DFT (r2SCAN) gives a (10-10) slab of δ-SnAu (11.3 Å film) an electronic density of states near the Fermi level (within about 0.2 eV) of 0.478 states/eV per atom. SevenNet-l3i5 (machine-learned potential) predicts that IrPdGe (P4/nmm) has an atomic volume of 16 A^3/atom. rSCAN predicts that a (001) slab of B20 ruthenium monosilicide (9.5 Å film) (remark: doubtful: it includes the strain energy of another functional's geometry) has a surface formation energy of 2.3 J m⁻². DFT (PBE) predicts that the (010) surface of Ca2ZnSn (Amm2) (4.4 Å film) has an average nearest-neighbour interatomic distance of 2.862 Å, a film thickness (nucleus to nucleus) of 3.209 Å and a smallest interatomic separation of 2.675 Å. PET-OMat-S (machine-learned potential) predicts that NiFe3As8 (P2/m) has a ΔEf of -0.2 eV/atom. PBE+rVV10L predicts that the (001) surface of SrRuO3 (Pnma) (11.1 Å film) has an electronic density of states near the Fermi level (within about 0.2 eV) of 0.935 states/eV per atom. DFT (PBEsol) gives a (11-20) slab of AlScCTe (R3m) (7.6 Å film) a surface formation energy of 0.7 J m⁻². r2SCAN+D3(BJ) predicts that In2Li2SeS3 (C2) has a computed widest band gap in the vicinity of the Fermi level of 2.544 eV and a computed electronic gap between occupied and empty levels of 2.544 eV. DFT (PBEsol) predicts that a (100) slab of RhLaSi3 (I4mm) (10.6 Å film) has an average nearest-neighbour interatomic distance of 2.500 Å, a film thickness (nucleus to nucleus) of 8.478 Å and a smallest interatomic separation of 2.286 Å. DFT (LDA) predicts that AlSc2YN4 (I-4m2) (remark: doubtful: the gap is so narrow that the bands may be inverted) has a CBM effective mass of 0.17 m_0. DFT (LDA) predicts that the (110) surface of GeSiO4 (C2221) (15.2 Å film) has a surface formation energy of 1.3 J m⁻². DFT (PBEsol) gives a (100) slab of NiCo2Si6 (Immm) (7.5 Å film) a surface formation energy of 1.9 J m⁻². DFT (PBE) gives a (001) slab of tetragonal calcium wolframate (5.8 Å film) an average nearest-neighbour interatomic distance of 1.892 Å, a film thickness (nucleus to nucleus) of 4.733 Å and a smallest interatomic separation of 1.779 Å. r2SCAN+D4 predicts that AlGaIn2As2P2 (Pmm2) has an elastic Debye temperature θD of 332.5 K. DFT (PBE) gives a (11-20) slab of AuLuGe (P63mc) (8.7 Å film) an EA of 3.7 eV. DFT (PBEsol) gives a (001)-oriented slab of PtZr (about 8 Å thick, with Al for the outermost Pt) a computed E_gap of 0.0 eV. HSE06@PBE gives the (11-20) surface of w-BN (P63mc) (5.1 Å film) an ionization energy of 7.5 eV. DFT (r2SCAN) predicts that the V_W[0] defect (next to 8 Al and 2 Pt) in Al8CuPtW2 (P4/mmm) (24-atom cell, from the pure elements) has a formation enthalpy of 2.5 eV. DFT (PBEsol) gives a neutral P vacancy (next to 3 Al and 1 Ga) in Ga2AlP3 (P3m1) (24-atom cell, from the pure elements) (remark: doubtful: it includes the strain energy of another functional's geometry) a formation enthalpy of 3.9 eV. PET-OMAD-S (machine-learned potential) gives the V_Si[0] defect (site 2 of 2) in Ti3NbSi4 (Pmmm) (32-atom cell, from the pure elements) a formation enthalpy of 2.0 eV. Experiment gives ZrO2 (phase not stated) an electron affinity of 2.5 eV. DFT (r2SCAN) predicts that a (100) slab of zirconium oxide (C2/m) (6.3 Å film) has an EA of 3.0 eV. rSCAN gives MoTi2Hf3N6 (Pm) an electronic density of states near the Fermi level (within about 0.4 eV) of 0.365 states/eV per atom. SCAN predicts that the B_Al defect (site 3 of 3) in Al3Ag2Co (P3m1) (1 in 12) (remark: doubtful: it includes the strain energy of another functional's geometry) has a ΔE_sub of 1.9 eV. Experiment gives TiZrO4 (orthorhombic alpha-PbO2 type, disordered, Pbcn) a formation enthalpy of -2015 kJ/mol, or -3.481 eV/atom (powder, 298 K, oxide-melt solution calorimetry with tabulated oxide enthalpies). DFT (PBEsol) gives TiZrO4 (P4/nbm) a ΔEf of -3.3 eV/atom. In the lab, GeSe (Pnma) shows an electron affinity of 4.27 eV (ionisation energy less the band gap). hybrid DFT (HSE06) gives a 2D sheet of orthorhombic germanium(II) selenide (2 layers) an EA of 3.3 eV. DFT (PBE) gives N substituting for O (site 3 of 10) in TaNb2VO10 (Pm) (10% N) a computed widest band gap in the vicinity of the Fermi level of 1.106 eV and a computed electronic gap between occupied and empty levels of 0.000 eV. r2SCAN+D3(BJ) gives a 2D sheet of BiSbSTe2 (R3m) (3 layers) (remark: doubtful) an ionization energy of 4.8 eV. As measured, C (graphene) has a work function of 4.5 eV (monolayer, neutral graphene). hybrid DFT (HSE06) gives a 2D sheet of carbon (R-3m) (3 layers) a work function of 4.4 eV. rev-vdW-DF2 gives a neutral Se vacancy (6-fold site) in BiSbSeTe2 (Cm) (30-atom cell, from the pure elements) a formation enthalpy of 2.1 eV. DFT (PBEsol) predicts that a (110) slab of NiVSi (F-43m) (5.7 Å film) has a surface formation energy of 2.2 J m⁻². DFT (PBEsol) predicts that Cd substituting for Au in Ti6IrAu (Pm-3) (1 in 4) has a ΔE_sub of 1.7 eV. DFT (PBEsol) predicts that a (010) slab of Al2Ti2CN (Imm2) (6.2 Å film) has an electronic density of states near the Fermi level (within about 0.2 eV) of 0.627 states/eV per atom.